lithium gallium hydride (LiGaH4) (space group I-4) by HSE06 hybrid DFT → calculated minimum direct band gap 6.82 eV
ZnF2 (space group Fm-3m) by r2SCAN+U → calculated minimum direct band gap 5.01 eV; vs experiment: ZnF2 (P42/mnm): band gap = 7.0 eV
rubidium palladium sulfide (Rb2PdS2) (space group Immm) by HSE06 hybrid DFT → calculated minimum direct band gap 2.84 eV
rubidium strontium cadmium oxide (Rb4SrCd4O7) (space group C2/c) by HSE06 hybrid DFT → calculated minimum direct band gap 2.20 eV
CaZrF6 (space group P42/m) by HSE06 hybrid DFT → calculated minimum direct band gap 8.85 eV
SrSbS2Cl (space group Pnma) by r2SCAN+rVV10 → calculated minimum direct band gap 1.78 eV
Zn2NCl (space group I-42d) by HSE06 hybrid DFT → calculated minimum direct band gap 3.19 eV; vs experiment: Zn2NCl (Pna21): band gap = 3.21 eV
cesium silver fluoride (CsAgF6) (space group R-3) by HSE06 hybrid DFT → calculated minimum direct band gap 3.75 eV
potassium hafnium fluoride (K2HfF6) (space group Fm-3m) by HSE06 hybrid DFT → calculated minimum direct band gap 9.03 eV, mass per unit volume 3.70 g/cm3, energy relative to competing phases 82 meV per atom; vs experiment: K2HfF6 (C2/c): density = 4.76 g/cm³
chromium sulfide (Cr2S3) (space group R-3c) by HSE06 hybrid DFT → calculated minimum direct band gap 1.60 eV; vs experiment: Cr2S3 (R-3): band gap = 0.98 eV (powder, UV-Vis absorption)
indium aluminum phosphide (InAl2P3) (space group Imm2) by HSE06 hybrid DFT → calculated minimum direct band gap 2.32 eV
LiSbTeO6 (space group R3) by vdW-DF-cx → calculated minimum direct band gap 2.72 eV
beryllium thorium nitride (BeThN2) (space group Cmc2_1) by HSE06 hybrid DFT → calculated minimum direct band gap 2.29 eV
chalcopyrite CuGaTe2 by r2SCAN+rVV10 → calculated minimum direct band gap 0.78 eV; vs experiment: band gap = 1.24 eV (at about 300 K)
Rb2ZrSe3 (space group Cmcm) by HSE06 hybrid DFT → calculated minimum direct band gap 2.06 eV
SrLa2Ti3O10 (space group Cmcm) by HSE06 hybrid DFT → calculated minimum direct band gap 3.65 eV
stannite Cu2CdSiTe4 (space group I-42m) by HSE06 hybrid DFT → calculated minimum direct band gap 1.32 eV, mass per unit volume 5.71 g/cm3, energy relative to competing phases -11 meV per atom; vs experiment: density = 5.8811 g/cm³ (tetragonal, calculated from X-ray cell)
RbTl3Cr2O8 (space group P21/m) by HSE06 hybrid DFT → calculated minimum direct band gap 3.45 eV
LuYBr3Cl3 (space group R3) by HSE06 hybrid DFT → calculated minimum direct band gap 5.64 eV
PtHfSe2S2 (space group R-3m) by HSE06 hybrid DFT → calculated minimum direct band gap 1.93 eV
CaFe2O4-type BaLa2O4 by r2SCAN meta-GGA → calculated minimum direct band gap 3.69 eV
Ra3GeO (space group Pnma) by r2SCAN+rVV10 → calculated minimum direct band gap 0.56 eV
BaZnO2 (space group Cmcm) by HSE06 hybrid DFT → calculated minimum direct band gap 2.86 eV
Ag2CdGeS4 (space group Pna2_1) by r2SCAN+rVV10 → calculated minimum direct band gap 1.31 eV; vs experiment: band gap = 2.32 eV (orthorhombic, Pna2_1)
lithium lead oxide (Li2PbO3) (space group C2/m) by HSE06 hybrid DFT → calculated minimum direct band gap 3.11 eV
tin oxide (SnO) (space group P2_1/c) by HSE06 hybrid DFT → calculated minimum direct band gap 1.94 eV; vs experiment: SnO (P4/nmm): smallest direct gap = 2.27 eV
LaOI (space group P4/nmm) by HSE06 hybrid DFT → calculated minimum direct band gap 4.70 eV; vs experiment: band gap = 4.82 eV (powder, diffuse reflectance)
aluminum thorium tantalum oxide (AlTh2TaO8) (space group P2) by HSE06 hybrid DFT → calculated minimum direct band gap 5.60 eV
brucite (Mg(OH)2) by r2SCAN meta-GGA → calculated minimum direct band gap 5.19 eV
SbS2 (space group C2/m) by HSE06 hybrid DFT → calculated minimum direct band gap 2.46 eV
SnGe2O6 (space group C2/m) by HSE06 hybrid DFT → calculated minimum direct band gap 3.89 eV, mass per unit volume 6.13 g/cm3, energy relative to competing phases 81 meV per atom
silver platinum bromide (Ag2PtBr6) (space group P-31m) by HSE06 hybrid DFT → calculated minimum direct band gap 1.62 eV